Calculated properties

Ba2HgO2Br2 in C2/m, [001] axis strained by +2.4%, remaining dimensions unchanged
functional: r2SCAN+D4
energy relative to the unstrained structure: 2.718 meV/atom
uniaxial stress (tension positive): 1.338 GPa

BaHN in Pnma
functional: GW (G0W0 from PBE)
calculated Eg: 2.33 eV

Al7As6Sb in R3m
functional: r2SCAN
atomic volume: 23.8 Å^3/atom

Sr2Sc2O5 in C2/m, at 2.5 GPa
functional: HSE06
calculated direct gap Eg,dir: 5.109 eV

SiC in C2/m, -1.2% uniaxial strain along [100]
functional: HSE06
atomic volume: 10.6 Å^3/atom
experimental value: unstrained SiC (R3m): volume 10.36 Å³/atom (diffraction)

GeSe2 in P63mc, (0001) in-plane biaxial strain of -4.5%
functional: vdW-DF-cx
minimum optical phonon frequency ω_min at the Γ point (imaginary modes negative): 22.35 cm⁻¹

Li3Sc3Ag3Al2Ga in Imm2, -1% biaxial strain in the (001) plane
functional: PBEsol
atomic volume: 16.2 Å^3/atom

CsRbSbF5 in Amm2
functional: PET-MAD-S 1.6 (machine-learned potential)
atomic volume: 20.1 Å^3/atom

AlGa2NAs2 in Imm2, [100] axis strained by +2.25%, remaining dimensions unchanged
functional: r2SCAN
minimum optical phonon frequency ω_min at the Γ point (imaginary modes negative): 76.11 cm⁻¹

B4PAs2Sb in Pmm2, +1% biaxial strain in the (100) plane
functional: PBEsol+D3(BJ)
energy relative to the unstrained structure: 2.920 meV/atom
average in-plane stress (σxx + σyy)/2 (tensile > 0): 3.515 GPa

BaTa2As2O11 in R-3m, (11-20) in-plane biaxial strain of +1.2%
functional: r2SCAN
calculated Eg: 3.28 eV

Sr2RuAgN in P4/mmm
functional: PBEsol
minimum optical phonon frequency ω_min at the Γ point (imaginary modes negative): 24.94 cm⁻¹
phonon-limited basal-plane resistivity at 300 K: 38.27 micro-ohm cm
phonon-limited resistivity along the c axis at 300 K: 4.293 micro-ohm cm
electron-phonon coupling strength λ: 0.186
electron mean free path λ (300 K): 14.90 nm

ZnCN2 in R-3m
functional: PBEsol+D3(BJ)
remark: doubtful
mh* (harmonic average over directions): 0.826 m_e

LiO in P42/mnm, -0.8% axial strain in the [100] direction
functional: HSE06
calculated Eg: 5.54 eV
experimental value: unstrained LiO (P63/mmc): optical gap 3.0 eV (powder, 295 K, UV/Vis diffuse reflectance)

NiCuAl2 in P4/mmm, at the lattice parameters of NiPtAl2
functional: AM05
average DOS within approximately ±0.2 eV of the Fermi level: 0.248 states/eV per atom
avg. Fermi velocity vF: 9.113 10⁵ m/s
highest spin magnetic moment among all atomic sites: 0.000 μB

AgZnAlSe3 in Cm
functional: HSE06
remark: without LO-TO splitting
highest phonon wavenumber at q = 0 (without LO–TO splitting): 388 cm⁻¹

NaLaIn2I6 in R3
functional: PET-OMAD-S (machine-learned potential)
remark: without LO-TO splitting
highest phonon wavenumber at q = 0 (without LO–TO splitting): 119 cm⁻¹

TaVGe2Si2 in C2/m
functional: AM05
average DOS within approximately ±0.2 eV of the Fermi level: 0.349 states/eV per atom

HfZr3Nb4N4 in I4mm
functional: r2SCAN
minimum optical phonon frequency ω_min at the Γ point (imaginary modes negative): 125.0 cm⁻¹

MgZrRuRh in P4mm
functional: PBEsol
K0: 154 GPa

Sn7Ge in I-42m
functional: r2SCAN
ΔEf: 0.17 eV atom⁻¹

TiNbC2 in P-6m2
functional: PBEsol
average DOS within approximately ±0.2 eV of the Fermi level: 0.288 states/eV per atom
avg. Fermi velocity vF: 5.893 10⁵ m/s
arithmetic mean of the Voigt and Reuss shear moduli: 80.78 GPa
Hill-averaged Young's modulus: 217.1 GPa
polycrystalline Poisson's ratio ν (Hill average): 0.344

MgY2Co2 in Immm, at 1.5 GPa
functional: PBEsol+SOC
average DOS within approximately ±0.2 eV of the Fermi level: 0.612 states/eV per atom

Pt2AgZn in P4/mmm
functional: HSE06
average DOS within approximately ±0.2 eV of the Fermi level: 0.263 states/eV per atom
arithmetic mean of the Voigt and Reuss shear moduli: 55.24 GPa
Hill-averaged Young's modulus: 149.6 GPa
elastic stiffness c11: 272.0 GPa
elastic stiffness c12: 93.36 GPa
elastic stiffness c13: 152.7 GPa